Calculated properties

According to DFT-PBEsol, Ti$_2$Mo$_2$C$_3$ (space group R-3m, #166) has a calculated band-gap energy of 0.0 eV. At the HSE12 level, C$_{16}$H$_4$F$_6$P$_2$Se$_2$ (space group P-1, #2) (under 3 GPa pressure) shows a calculated band-gap energy of 1.9 eV. According to AM05, MgBi$_2$N (space group P6$_3$/mmc, #194) has a calculated band-gap energy of 0.0 eV. At the hybrid DFT (HSE06) level, Au$_3$Mg (space group I4/mmm, #139) (uniaxial strain ε = -1% along [001]) shows a calculated band-gap energy of 0.0 eV. At the M06-2X level, SnWO$_5$ (space group C2, #5) shows a calculated band-gap energy of 7.0 eV. At the r2SCAN+rVV10 level, Mg$_3$Y$_2$Co$_2$ (space group Cmmm, #65) (applied [100]–[010] shear of +2.4%) shows a calculated band-gap energy of 0.0 eV. According to hybrid DFT (HSE06), Ni3Cu3Ga2 (space group Pmmm) (+3% biaxial strain in the (010) plane, other dimensions held) has a calculated band-gap energy of 0.0 eV. According to r2SCAN-L, TaRhNi4 (space group F-43m) (+1% biaxial strain in the (111) plane) has a calculated band-gap energy of 0.0 eV. According to GW (G0W0 from r2SCAN), ordered GaTe$_{0.5}$Se$_{0.5}$ (space group P3m1, #156) (P3m1 atomic arrangement with 0% mixed pairs) has a calculated band-gap energy of 1.6 eV. In the lab, GaTe0.5Se0.5 (alloy, monoclinic, C2/m) shows a band gap of 1.8 eV (nanostructure, photoluminescence). According to PBE0, ZnCd$_2$Sn$_3$O$_6$ (space group P4mm, #99) (under 6 GPa pressure) has a calculated band-gap energy of 1.8 eV. According to WC, ordered Ga$_{0.2}$Al$_{0.8}$Sb$_{0.4}$As$_{0.6}$ (space group I-4m2, #119) has a calculated band-gap energy of 0.6 eV. According to BEEF-vdW, Pd$_8$SbP$_2$ (space group C2/m, #12) (-1.5% isotropic strain within the (100) plane) has a calculated band-gap energy of 0.0 eV. At the hybrid DFT (HSE06) level, Li$_2$SiSeO$_6$ (space group R3, #146) (lattice fixed to that of Li$_2$SiTeO$_6$) shows a calculated band-gap energy of 4.7 eV. According to DFT-PBEsol, Pd$_2$Ge (space group P6$_3$/mmc, #194) (lattice fixed to that of Pd$_2$Sn) has a calculated band-gap energy of 0.0 eV. According to DFT (r2SCAN), Mg$_3$V$_2$Se$_8$ (space group R-3m, #166) has a calculated band-gap energy of 0.5 eV. According to DD-r2SCANH, C$_{10}$H$_4$F$_3$NO$_2$S (space group P2$_1$/c, #14) (under 8 GPa pressure) has a calculated band-gap energy of 4.7 eV.